First-principles data

LDA gives ordered Pt2Ge0.5Si0.5 (P4/mmm) a calculated E_gap of 0.00 eV.
mBEEF gives WAg2Ni2 (C2/m) (-1% biaxial strain in the (001) plane) a calculated E_gap of 0.00 eV.
PBEsol+DMFT gives Zr6PdSe2 (P-62m) (at 5 GPa) a calculated E_gap of 0.00 eV.
HSE06 predicts that TaPd9Ga2 (I4/mmm) (I4/mmm order with 67% unlike pairs) has a calculated E_gap of 0.00 eV.
TM gives cubic perovskite SrNbO3 (+1.6% biaxial strain in the (111) plane, other dimensions held) a calculated E_gap of 0.00 eV.
TM predicts that Pt7Pd (Fm-3m) (+0.75% biaxial strain in the (001) plane) has a calculated E_gap of 0.00 eV.
N12 predicts that ordered BaCoSi0.25Ge0.75 (I4mm) (-0.5% biaxial strain in the (001) plane) has a calculated E_gap of 0.00 eV.
GW (G₀W₀@PBEsol) gives rutile-type ZrO2 (P42/mnm) a calculated E_gap of 5.26 eV. In experiments on ZrO2 (P21/c), the band gap is 5.5 eV.
HSE06 predicts that Al4Te3O3 (Cm) has a calculated E_gap of 2.36 eV.
DD-r²SCANH gives VNO2F6 (Cmmm) a calculated E_gap of 7.82 eV.
TM predicts that Hf2Rh3 (I4/mmm) has a calculated E_gap of 0.00 eV.
HSE03 predicts that Na3TaF8 (C2/c) (at 2 GPa) has a calculated E_gap of 6.85 eV.
HSEsol predicts that Fe13Ge3 (Pm-3m) (+1.5% uniaxial strain along [110], other dimensions held) has a calculated E_gap of 0.00 eV.
GW (G₀W₀@r²SCAN) predicts that Ca2ScO3F (P4/nmm) has a calculated E_gap of 5.43 eV.
r²SCAN-L gives BaAs3 (C2/m) (+1% uniaxial strain along [001]) a calculated E_gap of 0.00 eV.
PBEsol gives Zn2PbS3 (P-3m1) a calculated E_gap of 0.00 eV.